Simulation summary

Q: What does DFT-PBEsol give for VCuAl (P4/nmm) (remark: without LO-TO splitting)?
A: The highest phonon wavenumber at q = 0 (without LO–TO splitting) is 330 cm⁻¹.

Task: estimate the DFT-PBEsol result for magnesium hafnate (MgHfO3) (R-3).
Answer: theoretical energy gap 5.01 eV

Task: estimate the PET-MAD-S 1.6 (machine-learned potential) result for Mo4N3 (R-3m).
Answer: softest optical mode frequency at q = 0 (negative if unstable) -62.43 cm⁻¹

Q: What does SevenNet-0 (machine-learned potential) give for Cd2Fe3Si (R-3m) (remark: without LO-TO splitting)?
A: The highest phonon wavenumber at q = 0 (without LO–TO splitting) is 383 cm⁻¹.

Task: estimate the SevenNet-0 (machine-learned potential) result for CdLa3Y2 (P4/mmm).
Answer: average volume per atom 33.9 A^3/atom

Task: estimate the DFT-PBEsol result for dipalladium silicide (Pd2Si) (Fm-3m).
Answer: ΔHf -0.66 eV per atom
Experiment gives Pd2Si (P-62m) a formation enthalpy of -240 kJ/mol (298 K).

Task: estimate the DFT (r2SCAN) result for Sr3Ca3SiS8 (R-3m).
Answer: ΔHf -2.02 eV per atom

Q: What does DFT (r2SCAN) give for PdGe (P213)?
A: The average volume per atom is 15.7 A^3/atom.
Measurements on PdGe (Pnma) find a volume of 15.75 Å³/atom (diffraction).

Q: What does PET-OMAD-S (machine-learned potential) give for AgCu8 (I4/mmm) (+0.8% equibiaxial strain in (001))?
A: The average volume per atom is 12.0 A^3/atom.

Q: What does EV93 give for Mg2InPN4 (Pmn21) (remark: doubtful)?
A: The harmonic average of the effective mass of holes over crystal directions is 1.727 m0.

Q: What does DFT (r2SCAN) give for Lu6CoRhNi4 (I4/mmm)?
A: The average volume per atom is 17.8 A^3/atom.

Task: estimate the hybrid DFT (HSE06) result for InGaTe (P3m1) (-2% axial strain in the [0001] direction).
Answer: theoretical energy gap 0.00 eV